First-principles data

CuRbS2Zn in No. 67 by DFT-HSE06 => mean atomic volume 24.0 Å³ per atom
Fe3Ir in No. 123 by DFT-r2SCAN => mean atomic volume 12.7 Å³ per atom
CaCl6Hf in No. 148 by DFT-PBEsol => mean atomic volume 26.3 Å³ per atom
VMo2Se6 in P-31m by r2SCAN+rVV10 => mean atomic volume 20.4 Å³ per atom
LiCd2GaTe4 in I-4 by DFT-PBEsol => mean atomic volume 31.5 Å³ per atom
Ni2Ru5Sn4 in No. 156 by DFT-PBEsol => mean atomic volume 15.8 Å³ per atom
UAl3 in Pm-3m by SevenNet-0 (machine-learned potential) (remark: not the ground state) => mean atomic volume 19.3 Å³ per atom; vs measured: volume = 19.23 Å³/atom (diffraction)
In2Te3 in Cmc21 by BEEF-vdW => mean atomic volume 37.1 Å³ per atom; vs measured: In2Te3 (F-43m): volume = 35.18 Å³/atom (diffraction)
C5CuFeN6O in No. 107 by DFT-r2SCAN => mean atomic volume 19.5 Å³ per atom
AgCa2Cl6Li in No. 146, P = 1 GPa by DFT-PBEsol => mean atomic volume 23.0 Å³ per atom
Nb8Re in No. 139 by HSE12s => mean atomic volume 17.4 Å³ per atom
Co2Pt in No. 227 by BEEF-vdW => mean atomic volume 12.8 Å³ per atom